DFT results

Compound & Space group & Functional & Result & expt. \\
\hline
Hf3ZnN & C2/m & DFT-r2SCAN & mean Bader charge (Hf) 1.07 e; mean Bader charge (Zn) -1.22 e; mean Bader charge (N) -2.00 e & - \\
FeSiF6 & P-1 & r2SCAN+U & bulk over shear modulus 1.29; longitudinal sound speed 4.38 km/s; transverse sound speed 2.71 km/s; mean sound speed 2.99 km/s; Debye temperature 394 K; minimum lattice thermal conductivity 1.1 W/(m K) & - \\
Cr2CoNi3 & P2/c & DFT-r2SCAN & mean Bader basin volume (Cr) 10.3 Å³; mean Bader basin volume (Co) 11.7 Å³; mean Bader basin volume (Ni) 11.9 Å³ & - \\
TaCrGe & Pnma & DFT-r2SCAN & resistivity times mean free path along worst axis 64.6 ×10⁻¹⁶ Ω m² & - \\
SrPd2Zn9 & I41/amd & DFT-r2SCAN & unscreened plasma energy of free electrons 3.84 eV; least unscreened plasma energy over polarisations 3.75 eV; lowest plasmon 11.81 eV; plasmonic quality −ε1/ε2 at 633 nm 0.84; sunlight absorbed by an opaque piece 27 %; daylight through a 10 nm film 27 % & - \\
HgCo(SeCN)4 & I-4 & DFT-r2SCAN & volume 22 Å³ per atom & volume = 21.00 Å³/atom (213 K, diffraction) \\
La3Cu2In & P4/mmm & DFT-r2SCAN & mean Bader basin volume (La) 24.9 Å³; mean Bader basin volume (Cu) 24.8 Å³; mean Bader basin volume (In) 34.3 Å³ & - \\
ZrPtZn2 & Cmcm & DFT-r2SCAN & interband ε2 (0.5 eV) 82; interband ε2 (0.75 eV) 49; interband ε2 (1 eV) 36; interband ε2 (1.25 eV) 28; interband ε2 (1.5 eV) 23; interband ε2 (2 eV) 18 & - \\
Y2BiPuO8 & Cmmm & r2SCAN+U & magnetic moment 0.0 μB per atom & - \\
MnNi3 & Pmmm & DFT-r2SCAN & states at the Fermi level 0.68 per eV per atom & - \\
LaSe2 & P4bm & DFT-r2SCAN & r2SCAN gap without the coupling 0.51 eV & LaSe2 (P21/c): band gap = 1.06 eV (film, optical transmission) \\
brownmillerite-type Ca2Al2O5 & - & DFT-r2SCAN & distance to the next valence band 0.40 eV & - \\